Computed values

- SnCuTb [P6<sub>3</sub>mc, No. 186]: r2SCAN meta-GGA (remark: 4f moments left out) magnetic moment 0.00 μB per atom
- Pd<sub>2</sub>BrCl<sub>3</sub> [P-1, No. 2]: r2SCAN+rVV10 density 4.62 g/cm³, energy above competing phases 40 meV/atom, cohesive energy 2.98 eV/atom
- AlCuSr<sub>2</sub>O<sub>4</sub> [P4/mmm, No. 123]: r2SCAN+rVV10 magnetic moment 0.00 μB per atom
- SnI4 [P2/c]: r2SCAN+rVV10 calculated band gap 0.62 eV; vs lab value: SnI4 (Pa-3): optical gap = 2.6 eV (film, UV-vis absorption)
- NaTl3(SeO3)2 [P-3m1]: r2SCAN+rVV10 bulk modulus 39 GPa
- CuKS [Pnma, No. 62]: r2SCAN+rVV10 density 2.61 g/cm³, energy above competing phases 24 meV/atom, cohesive energy 3.54 eV/atom
- CdCsSb [P6<sub>3</sub>/mmc, No. 194]: HSE06 with spin-orbit coupling excess of the least direct gap over the band gap by HSE06 with spin-orbit coupling 0.00 eV, narrowing of HSE06's band gap by spin-orbit coupling 0.22 eV
- ScCo3B2 [P6/mmm]: r2SCAN meta-GGA largest atomic moment 0.54 μB, size of the spin polarisation at Fermi level 5 %
- Pb<sub>3</sub>TlO<sub>4</sub> [P4mm, No. 99]: r2SCAN meta-GGA volume 20.1 Å³ per atom
- Li2BaPb [Fm-3m]: r2SCAN meta-GGA formation energy -0.48 eV per atom
- Sn<sub>3</sub>MgBr<sub>8</sub> [R-3m, No. 166]: HSE06 hybrid DFT calculated least direct gap 2.81 eV
- HgPtF₆ [C2/m, no. 12]: r2SCAN meta-GGA volume 14.4 Å³ per atom
- Ni<sub>3</sub>Th<sub>2</sub>P<sub>4</sub> [P-4m2, No. 115]: r2SCAN meta-GGA density 8.68 g/cm³, energy above competing phases 48 meV/atom, cohesive energy 5.48 eV/atom, states at Fermi level 0.28 per eV per atom
- GaK<sub>2</sub>F<sub>5</sub> [P4/mmm, No. 123]: TASK calculated excess of the least direct gap over the band gap in TASK 0.02 eV
- CaMg2AlN3 [P63/mmc]: r2SCAN meta-GGA density 3.05 g/cm³, energy above competing phases 138 meV/atom, cohesive energy 4.39 eV/atom
- NeCs<sub>2</sub>SiF<sub>6</sub> [Fm-3m, No. 225]: r2SCAN0 volume 17.7 Å³ per atom
- CaLi<sub>2</sub>SiS<sub>4</sub> [I-42m, No. 121]: r2SCANh volume 19.3 Å³ per atom
- ScBeB [P-62m]: DFT (PBE) magnetic moment 0.00 μB per atom
- HfO<sub>2</sub> [I4/m, No. 87]: r2SCAN meta-GGA density 7.36 g/cm³, energy above competing phases 145 meV/atom, cohesive energy 7.67 eV/atom; vs lab value: HfO2 (monoclinic, P21/c): cohesive energy = 7.81 eV per atom (atomization enthalpy at 298 K, thermochemical cycle); HfO2 (phase not stated): density = 10 g/cm³
- W<sub>2</sub>Al<sub>2</sub>O<sub>9</sub> [I4/m, No. 87]: r2SCAN meta-GGA magnetic moment 0.00 μB per atom
- GaCaN [P4/nmm, No. 129]: DFT (PBE) formation energy -0.71 eV per atom
- ZnPtCr<sub>2</sub> [P4/mmm, No. 123]: DFT (PBE) magnetic moment 0.00 μB per atom
- ZrO<sub>2</sub> [C2/c, No. 15]: DFT (PBE) density 5.14 g/cm³, energy above competing phases 37 meV/atom, cohesive energy 7.53 eV/atom; vs lab value: ZrO2 (monoclinic, P21/c): cohesive energy = 7.63 eV per atom (atomization enthalpy at 298 K, thermochemical cycle); ZrO2 (phase not stated): density = 5.8 g/cm³ (fused material)
- Ga<sub>3</sub>CuAs<sub>2</sub>Te<sub>2</sub> [P-4m2, No. 115]: r2SCAN+rVV10 formation energy -0.36 eV per atom
- TiV2O4 [Cmmm]: r2SCAN meta-GGA largest atomic moment 1.94 μB, magnetisation 0.00 T, lead of parallel spins over the best other order -279 meV per magnetic atom
- AgBI4 [P-42c]: r2SCAN+rVV10 calculated band gap 2.77 eV
- Ir<sub>3</sub>LaSi<sub>2</sub> [Imma, No. 74]: DFT (PBE) bulk modulus 192 GPa
- NO<sub>3</sub>Cl [P2<sub>1</sub>2<sub>1</sub>2<sub>1</sub>, No. 19]: r2SCAN+D4 volume 15.5 Å³ per atom
- Fe<sub>2</sub>MnO<sub>4</sub> [I2<sub>1</sub>2<sub>1</sub>2<sub>1</sub>, No. 24]: r2SCAN+U magnetic moment 0.00 μB per atom; vs lab value: Fe2MnO4 (spinel, Fd-3m): saturation moment per atom = 0.641 μB (polycrystal, 4.2 K, quenched from 1150 C)
- SnCo<sub>4</sub>Fe<sub>5</sub> [R-3m, No. 166]: r2SCAN meta-GGA calculated band gap 0.00 eV
- tetragonal perovskite TiPbO<sub>3</sub>: r2SCAN+rVV10 volume 12.7 Å³ per atom; vs lab value: volume = 12.67 Å³/atom (158 K, diffraction)
- double perovskite OsFeCa<sub>2</sub>O<sub>6</sub>: r2SCAN meta-GGA magnetic moment 0.00 μB per atom